* TaBiPb2O6 (Pmm2, orthorhombic): r2SCAN+rVV10 (remark: doubtful: it includes the strain energy of another functional's geometry) formation enthalpy -1.90 eV atom⁻¹
* Mn6SSe4Te (P3m1, trigonal): AM05 magnetic moment per atom 2.41 μB per atom
* ordered Ta0.5Nb0.5Co2 (F-43m, cubic), +1% uniaxial strain along [001]: GGA-PBEsol magnetic moment per atom 0.13 μB per atom
* AlNiCo2 (I4/mmm, tetragonal): GGA-PBEsol mean density of states in a window of roughly ±0.2 eV centred on EF 1.161 states/eV per atom, mean Fermi speed 2.285 10⁵ m/s, spin polarization near the Fermi level -63.84 %, max. atomic spin moment ms 1.174 μB
* SnGeSi2O8 (Pmmm, orthorhombic), +0.75% shear strain between [100] and [001]: PBE0@PBE theoretical electronic band gap 4.40 eV
* ordered Na0.75Li0.25Br (P-43m, cubic): PW91 theoretical electronic band gap 4.29 eV
* CuK4P2 (R-3m, rhombohedral): PBEsol+D3 (remark: doubtful: it includes the strain energy of another functional's geometry) formation enthalpy -0.24 eV atom⁻¹
* Sn2NiFe (P6/mmm, hexagonal), at 12 GPa: GGA-PBE mean density of states in a window of roughly ±0.4 eV centred on EF 0.703 states/eV per atom, spin polarization near the Fermi level -28.40 %, max. atomic spin moment ms 1.523 μB
* ordered Sn0.3125Si0.6875 (Pm, monoclinic): HSEsol theoretical electronic band gap 0.00 eV
* CdZnS2 (P-4m2): r²SCAN lattice parameter a 3.957 Å, cell parameter along the c axis 5.707 Å, mass per unit volume 4.497 g/cm^3, average nearest-neighbor distance 2.398 Å
* ReWTe4 (P-6m2, hexagonal), at 1 GPa: rSCAN magnetic moment per atom 0.16 μB per atom
* CuCo (R-3m, rhombohedral): DFT-LDA (remark: doubtful: it includes the strain energy of another functional's geometry) formation enthalpy 0.19 eV atom⁻¹
* HfSiO4 (Ima2, orthorhombic), -1% uniaxial strain along [100]: AM05 (remark: doubtful) hole conductivity effective mass (directional harmonic mean) 1.957 m0
* NiCoSi2 (Pmm2, orthorhombic), +1.5% shear strain between [001] and [010]: GGA-PBEsol magnetic moment per atom 0.07 μB per atom
* Hg2Cd3S2Te3 (Cm, monoclinic), +3% biaxial strain in the (001) plane, other dimensions held: DFT-LDA average nearest-neighbor distance 2.656 Å, shortest Hg–X distance (X in the first shell) 2.579 Å, maximum first-shell bond length around mercury 2.836 Å
* ReTaS4, 2D sheet: DFT-LDA IP 5.95 eV
* NiNaGeO4 (P2_12_12_1, orthorhombic): r²SCAN magnetic moment per atom 0.00 μB per atom
* rock-salt BaTe (Fm-3m), -1.5% uniaxial strain along [111]: B3PW91 theoretical minimum direct band gap 2.983 eV
* Ga12PdGd2 (P4/nbm, tetragonal): PBE+U max. atomic spin moment ms 6.940 μB
* ordered AlP0.5As0.5 (P3m1, trigonal), on the lattice of Ga2PAs: GGA-PBE theoretical minimum direct band gap 2.009 eV
* cubic AlF3: DFT-LDA (remark: doubtful) lowest optical phonon frequency at Γ (imaginary shown as negative) 248.3 cm⁻¹
* NiCuAl2 (P4/mmm): DFT-LDA formation enthalpy -0.47 eV atom⁻¹
* ordered Ni2Si0.25Ge0.75 (P-6m2, hexagonal), at 12 GPa: GGA-PBE volume strain εV -5.663 %
* HgTe (P3_221, trigonal), +2.25% biaxial strain in the (0001) plane: PET-MAD-S 1.6 (machine-learned potential) (remark: without LO-TO splitting) ω_max(Γ) 183 cm⁻¹ [experiment: HgTe (zinc blende, F-43m): highest zone-centre phonon = 116 cm⁻¹ (film, 1.5 K, resonant Raman scattering)]
* alpha-Ti (P6_3/mmc, hexagonal), +1% biaxial strain in the (0001) plane: MEAM (force field) lowest optical phonon frequency at Γ (imaginary shown as negative) 173.2 cm⁻¹
* wurtzite InAs (P6_3mc, hexagonal): GFN1-xTB (tight binding) lowest optical phonon frequency at Γ (imaginary shown as negative) 14.99 cm⁻¹
* cubic PbZrO3 (Pm-3m): GGA-PBE (remark: doubtful) hole conductivity effective mass (directional harmonic mean) 1.638 m0
* Al2CuCo (Cmmm, orthorhombic): GGA-PBE (remark: doubtful: it includes the strain energy of another functional's geometry) formation enthalpy -0.23 eV atom⁻¹
* Ga3B2N5 (I-4m2, tetragonal), +4.5% shear strain between [001] and [110]: GGA-PBEsol me* 0.44 m0
* AlGa3Sb2As2 (Pmm2, orthorhombic), +1% biaxial strain in the (100) plane: r²SCAN lattice parameter a 4.165 Å, b 8.458 Å, cell parameter along the c axis 11.90 Å, mass per unit volume 4.989 g/cm^3, average nearest-neighbor distance 2.553 Å, shortest Al–X distance (X in the first shell) 2.493 Å
* Al4TeSeS2 (P3m1), P3m1 order with 0% unlike pairs: PBE+D3(BJ) energy relative to the P3m1 ordering with 25% unlike pairs 0.115 meV per atom
* WTaC2 (P4/mmm, tetragonal): GGA-PBE cell volume per atom 10.9 Å³/atom